Simulation summary

crystal, symmetry, case, theory, average volume per atom [Å3/atom], experiment
HfNI, R-3m, -, r2SCAN+rVV10, 20.6, -
BaSn2P2, R-3m, -, DFT (r2SCAN), 27.9, -
MnIr4, I4/m, -, DFT (r2SCAN), 14.0, -
Y2IrCu3, P21/m, no spin, DFT (r2SCAN), 18.0, -
double perovskite Ba2YSbO6, -, -, hybrid DFT (HSE06), 14.9, -
ZrTiCo4, F-43m, -, DFT (r2SCAN), 13.2, -
ordered HgSe0.8S0.2, R3m, -, DFT (r2SCAN), 28.8, -
K2C2O4, Pbam, -, DFT (r2SCAN), 14.2, volume = 14.35 Å³/atom (diffraction)
ZrNi4Sn, F-43m, -, DFT (PBEsol), 13.3, -
Sr24Hf5SnO36, P-3, -, r2SCAN0, 15.4, -
OsMo17N36, Cm, -, DFT (r2SCAN), 9.5, -
Sc5CN4, I4/m, -, DFT (r2SCAN), 11.6, -
Y3ScO6, R-3, -, r2SCAN+rVV10, 14.0, -
Ti16Sn8O47Te, Cm, -, r2SCANh, 11.1, -
AlSbI6, P21/m, -, r2SCAN+rVV10, 49.6, AlSbI6 (C2/m): volume = 43.04 Å³/atom (diffraction)
Ba2Bi3, Immm, -, r2SCAN+rVV10, 38.5, "volume = 38.43 Å³/atom (293 K, diffraction)"